First-principles data

TmSc3O6 (space group Ibca) was studied in r2SCAN, where its formation enthalpy equals -3.88 eV per atom. HgNi2O3 (space group R-3m) was studied in r2SCAN+U, where its maximum on-site magnetic moment equals 1.67 Bohr magnetons, its μ_0M equals 0.00 T and its energy of the lowest non-ferromagnetic order relative to the ferromagnetic state equals -52 meV per magnetic atom. Sr3Fe2B4C4AsP (space group Aea2) was studied in PBEsol, where its formation enthalpy equals -0.45 eV per atom. In experiments on YMo6Se8 (R-3), the band gap is 0 eV (a metal, no gap). YMo6Se8 (space group R-3) was studied in r2SCAN+DMFT at 600 K with a fixed double counting, paramagnetic, where its DMFT gap in the paramagnetic phase equals 0.0 eV, its ratio of the DMFT effective mass to the band mass equals 1.10, its electronic specific heat coefficient γ per formula unit from dynamical mean-field theory equals 24.8 mJ/(mol K²), its maximum DMFT instantaneous local moment √⟨m_z²⟩ equals 1.69 Bohr magnetons and its largest long-lived local moment along one axis in paramagnetic DMFT equals 0.11 Bohr magnetons. ZrTi2Cu (space group Cmcm) was studied in r2SCAN (remark: the magnetic order is undecided), where its total magnetic moment per atom equals 0.00 μB/atom. Within PBEsol+DMFT at 600 K with a fixed double counting, paramagnetic, Co8Si (space group I4/mmm) (double counting: fixed, bands: pbesol, kelvin: 600) is found to have a DMFT gap in the paramagnetic phase of 0.0 eV, a ratio of the DMFT effective mass to the band mass of 2.04, an electronic specific heat coefficient γ per formula unit from dynamical mean-field theory of 127.2 mJ/(mol K²), a largest long-lived local moment along one axis in paramagnetic DMFT of 0.66 Bohr magnetons and a maximum DMFT instantaneous local moment √⟨m_z²⟩ of 1.57 Bohr magnetons. PtGa2SiS6 (space group R-3m) was studied in r2SCAN+rVV10, where its total magnetic moment per atom equals 0.00 μB/atom. Within r2SCAN, TiFeBe4 (space group F-43m) is found to have a maximum on-site magnetic moment of 1.17 Bohr magnetons, a μ_0M of 0.00 T and an absolute DOS spin polarization at E_F of 99 %. Zr6AlGe (space group P-6m2) was studied in r2SCAN, where its calculated density equals 6.44 g/cm3, its energy relative to competing phases equals 112 meV per atom, its cohesive energy E_c equals 5.55 eV per atom and its DOS at the Fermi level equals 0.75 per eV per atom. LaYHfSe5 (space group P2_1/c) was studied in r2SCAN+rVV10, where its calculated density equals 6.96 g/cm3, its energy relative to competing phases equals 23 meV per atom and its cohesive energy E_c equals 5.59 eV per atom. ZnBeWMoN4 (space group P3m1) was studied in HSE06, where its theoretical electronic band gap equals 1.15 eV. Within r2SCAN, Mn4Al3Si5 (space group C2) is found to have a volume per atom of 11.9 Å³ per atom. CoAg6Sn (space group Pmmm) was studied in r2SCAN, where its maximum on-site magnetic moment equals 2.15 Bohr magnetons and its absolute DOS spin polarization at E_F equals 17 %. Measurements on MgSiN2 (wurtzite-type superstructure, orthorhombic, Pna21) find a band gap of 5.6 eV (powder, X-ray absorption and emission spectroscopy). Within PBEsol, magnesium silicon nitride (space group R-3m) is found to have a theoretical electronic band gap of 4.27 eV. In the lab, Ba4Si23 (Pm-3n) shows a bulk modulus of 93 GPa (type-I clathrate, Murnaghan fit of P-V data). Within r2SCAN, Ba4Si23 (space group Pm-3n) is found to have a compression modulus of 82 GPa. Within the RPA on formation and cohesion (on r2SCAN's orbitals), Zr3Nb2Ge3 (space group C2/m) is found to have an E_coh (RPA) of 6.15 eV per atom.